First-principles data

compound & space group & system & measured & theory & remark & result \\
\hline
PbPd7 & #225 & at a pressure of 4 GPa & - & PBEsol & - & density of states within about 0.2 eV of the Fermi level 1.232 states/eV per atom \\
Co2Ni4PdPt & #47 & - & - & r2SCAN & doubtful: the cells may be in different spin or electronic states, so their differences needn't come from the stated change & net magnetic moment 0.9 μB/atom \\
Cd4HgO5 & C2/m & +3.6% biaxial strain in the (001) plane, other dimensions held & - & AM05 & doubtful: the average over energy may be far from the value at the Fermi level itself, and can even change the other way & density of states within about 0.2 eV of the Fermi level 0.284 states/eV per atom \\
Mo5Ta6W & #71 & - & - & r2SCAN & - & lattice constant a 4.548 Å; lattice constant b 6.433 Å; lattice constant c 13.67 Å; density 14.53 g/cm³; mean distance to the nearest neighbour 2.784 Å \\
CoNi2O6Ta & #146 & - & - & OFR2 & doubtful: it includes the strain energy of another functional's geometry & formation energy -1.6 eV/atom \\
ordered VS0.5Se1.5 & #25 & same cell size and shape as Mo2SSe3 & - & r2SCAN+D3(BJ) & - & largest spin moment on one atom 1.127 μB \\
C2NZr6 & #162 & - & - & r2SCAN & doubtful: the cell is unstable against strain in DFT & elastic constant C11 281.4 GPa; elastic constant C12 42.28 GPa; elastic constant C13 62.34 GPa; elastic constant C33 253.5 GPa; elastic constant C44 -4.74 GPa \\
Al3BiTe2 & #139 & - & - & MACE-MPA-0 (machine-learned potential) & without LO-TO splitting & highest zone-center phonon frequency 195 cm-1 \\
NO2Zr6 & #162 & - & - & r2SCAN & - & volume 16 Å³/atom \\
ordered Rb0.5K0.5LiCdTe2 & #21 & - & - & HSE06 & - & lowest optical phonon at the zone centre (negative if imaginary) 40.48 cm⁻¹ \\
Ba5OSb2Se & #123 & - & - & r2SCAN & - & calculated smallest direct gap 0.915 eV \\
Be2Cd3Se4Te & #44 & - & - & TM & - & formation energy -0.5 eV/atom \\
Al2CoFeIr2Zr2 & #115 & +0.5% uniaxial strain parallel to [001] & - & PBEsol+DMFT & - & calculated band gap 0.0 eV \\
B3GaN2P2 & #6 & - & - & PBEsol & - & mean distance from the Ga site to its first shell of neighbours 1.863 Å \\
PdTa4 & #87 & - & - & EAM (force field) & without LO-TO splitting & highest zone-center phonon frequency 163 cm-1 \\
Co8NiIr & P3m1 & - & - & PET-OMat-S (machine-learned potential) & - & shear modulus (Hill average) 100.8 GPa; Young's modulus (Hill average) 254.8 GPa; elastic constant C11 335.5 GPa; elastic constant C12 122.9 GPa; elastic constant C13 89.54 GPa; elastic constant C33 341.5 GPa \\
GeS4Sb2 & #160 & biaxial ε_∥ = -1.6%, (0001) plane & - & PBEsol0 & - & calculated smallest direct gap 0.658 eV \\
CrCs4Se4 & #121 & - & - & MS2 & - & net magnetic moment 0.2 μB/atom \\
CdMg3O4 & R-3m & - & - & M06-SX & - & calculated band gap 4.3 eV \\
NiO6PbTe & #149 & - & - & PBEsol & - & formation energy -1.1 eV/atom \\
ZrSi2-type Ge2Hf & - & -3% uniaxial strain parallel to [100] & unstrained Ge2Hf (Cmcm): volume 18.03 Å³/atom (diffraction) & PBEsol & - & volume 17 Å³/atom \\
Ge3Se5Sn3Te & #99 & biaxial ε_∥ = -0.8%, (001) plane & - & r2SCAN & - & energy relative to the unstrained cell 1.673 meV/atom; mean in-plane stress, positive in tension -1.171 GPa \\
CdI3Li & #12 & +0.8% uniaxial strain parallel to [100] & - & HSE06+D3 & - & longest distance from Li to its first shell of neighbours 3.082 Å \\
IrLiSiZr & #216 & - & - & LDA & - & volume 14 Å³/atom \\
MnPd4Pt & #12 & biaxial ε_∥ = +3%, (001) plane & - & mTASK & - & net magnetic moment 0.0 μB/atom \\
CoMnNbSi2 & #119 & same cell size and shape as MnCoZrSi2 & - & HSE06 & - & net magnetic moment 1.0 μB/atom \\
Mg2Sc2Pd3Pt9 & Fmm2 & - & - & BEEF-vdW & - & density of states within about 0.4 eV of the Fermi level 0.784 states/eV per atom \\
ordered Cu2Zn0.5Cd0.5O4 & #216 & - & - & rSCAN & - & largest spin moment on one atom 0.937 μB \\
MgSe2Te4Zn5 & #156 & +2.25% uniaxial strain parallel to [1-100] & - & PET-OMat-S (machine-learned potential) & - & energy relative to the unstrained cell 2.447 meV/atom; uniaxial stress, positive in tension 1.218 GPa \\
Ni7Pt & #187 & biaxial ε_∥ = +1.2%, (0001) plane & - & r2SCAN+rVV10 & - & net magnetic moment 0.7 μB/atom \\
Bi3Se4 & R-3m & -1% uniaxial strain along [0001] & - & r2SCAN+D3(BJ) & - & density of states within about 0.2 eV of the Fermi level 0.382 states/eV per atom; energy relative to the unstrained cell 0.221 meV/atom; uniaxial stress, positive in tension -0.211 GPa \\
AgCdCuSe4Si & #82 & - & - & r2SCAN & - & elastic constant C33 72.25 GPa; elastic constant C44 26.70 GPa; Poisson's ratio (Hill average) 0.353; longitudinal speed of sound in a polycrystal 4.016 km/s; transverse speed of sound in a polycrystal 1.914 km/s; elastic Debye temperature 222.3 K \\